BaAg₄La (space group F-43m, No. 216) (at the lattice parameters of BaMg₄La) was studied in DFT-PBEsol, where its calculated Eg equals 0.00 eV.
In3TlSb2Bi2 (space group Cm) was studied in PBE+D3(BJ), where its calculated Eg equals 0.00 eV.
SnGeSi₂O₈ (space group C2, No. 5) was studied in WC, where its calculated Eg equals 3.29 eV.
Experimentally, unstrained CsSnBr2I (alloy, Pm-3m) has a band gap of 1.65 eV (optical absorption onset). Within DFT-PBEsol, CsSnBr₂I (space group Pm, No. 6) (at the lattice parameters of CsGeBr₂I) is found to have a calculated Eg of 0.00 eV.
When unstrained RbZn4As3 (P4/mmm) is measured, the band gap is 0.58 eV (polycrystal, Arrhenius fit of intrinsic resistivity above 595 K). Within DFT-r2SCAN, RbZn₄As₃ (space group P4/mmm, No. 123) (biaxial ε∥ = -1.5%, (001) plane) is found to have a calculated Eg of 0.46 eV.
AlB3N4 (space group Imm2) was studied in HSE03, where its calculated Eg equals 3.65 eV.
Ge₃Si₃N₈ (space group R3, No. 146) (uniaxial [0001] strain of +1.5%, laterally clamped) was studied in HSE06@PBE, where its calculated Eg equals 4.37 eV.
When CuGa2O4 (amorphous) is measured, the optical gap is 3.59 eV (film, as-deposited by RF sputtering, not crystallized, Tauc plot). copper(II) gallate (CuGa₂O₄) (space group Fd-3m, No. 227) (at the lattice parameters of CuRh₂O₄) was studied in LDA+U, where its calculated Eg equals 0.00 eV.
Within HSE06@PBE, Y₃AlN₄ (space group Cmmm, No. 65) is found to have a calculated Eg of 1.56 eV.
WMoSe₃Te (space group P3m1, No. 156) ([0001] axis strained uniaxially by -1.6%) was studied in PBE+D3(BJ), where its calculated Eg equals 0.56 eV.
ZnCd₃S₄ (space group Pm, No. 6) (ordered P1 structure with 42% unlike-atom pairs) was studied in AM05, where its calculated Eg equals 1.45 eV.
In the lab, C (diamond, Fd-3m) shows a band gap of 5.45 eV (298 K). ST12 carbon was studied in GW (G0W0@PBE), where its calculated Eg equals 6.34 eV.
PbSiBi₂ (space group P3m1, No. 156) was studied in DFT-PBE, where its calculated Eg equals 0.00 eV.
As measured, GaTe (C2/m) has a band gap of 1.66 eV (298 K). gallium telluride (GaTe) (space group P6₃mc, No. 186) was studied in HSE06@PBE, where its calculated Eg equals 0.55 eV.
In the lab, Sn (α, Fd-3m) shows a band gap of 0.0 eV (0 K). tin (Sn) (space group Pmmn, No. 59) was studied in WC, where its calculated Eg equals 0.00 eV.
Measurements on MgTe (F-43m) find a band gap of 3.5 eV (quoted in the Experimental column of Table 1). Within HSE06@PBE, B1 magnesium telluride is found to have a calculated Eg of 1.07 eV.
InGaAl2O6 (space group R3) was studied in DFT-PBE, where its calculated Eg equals 2.95 eV.
As measured, Al0.25Ga0.25In0.5P (alloy, F-43m) has a band gap of 2.25 eV (disordered alloy, at direct-indirect crossover composition). In₂GaAlP₄ (space group Cm, No. 8) was studied in DFT-PBEsol, where its calculated Eg equals 1.19 eV.
When ZnSe (P63mc) is measured, the band gap is 2.8 eV (wurtzite, 0 K, direct). wurtzite zinc selenide (space group P6₃mc, No. 186) was studied in GW (G0W0@PBE), where its calculated Eg equals 2.45 eV.
Within r2SCAN+rVV10, BaSrZr2O6 (space group Amm2) is found to have a calculated Eg of 3.72 eV.
LaPd2Si (space group R-3m) was studied in TPSS, where its calculated Eg equals 0.00 eV.
YScInAlO₆ (space group R3, No. 146) ([1-100] axis strained uniaxially by +3%) was studied in SCAN, where its calculated Eg equals 4.03 eV.
PtPdSi2 (space group Pmc21) (+1.5% uniaxial strain along [010], other dimensions held) was studied in DFT-PBE, where its calculated Eg equals 0.00 eV.
WMo3S8 (space group P-6m2) (+0.5% biaxial strain in the (0001) plane) was studied in optB88-vdW, where its calculated Eg equals 0.76 eV.
PbZnSSe (space group P3m1) was studied in DFT-PBE, where its calculated Eg equals 0.79 eV.
Within DFT-r2SCAN, TiZrC₂ (space group P4/mmm, No. 123) is found to have a calculated Eg of 0.00 eV.
Within SCAN, MnFeNiAl (space group F-43m) is found to have a calculated Eg of 0.00 eV.
As measured, TiO2 (TiO2(B)) has a band gap of 3.0 eV (n-type). Within DFT-HSE06, titanium dioxide (TiO₂) (space group P3₂21, No. 154) (biaxial ε∥ = +2.4%, (11-20) plane) is found to have a calculated Eg of 4.96 eV.
When Mo2Se3Te (alloy, P63/mmc) is measured, the optical gap is 1.42 eV (1 layer, photoluminescence peak). Within PBE+D3(BJ), Mo2Se3Te (space group P3m1) (-2.4% biaxial strain in the (0001) plane) is found to have a calculated Eg of 0.65 eV.
Within r2SCAN+rVV10, CaZnGeSb₂ (space group P-6m2, No. 187) (at the lattice parameters of CaZnGeAs₂) is found to have a calculated Eg of 0.00 eV.
Within optB86b-vdW, In₄S₃Se₃ (space group P2/m, No. 10) is found to have a calculated Eg of 0.15 eV.
As measured, unstrained CdSe (phase not stated) has a band gap of 1.74 eV (bulk, direct). cadmium selenide (CdSe) (space group P3₁21, No. 152) (at the lattice parameters of HgSe) was studied in HSEsol, where its calculated Eg equals 0.79 eV.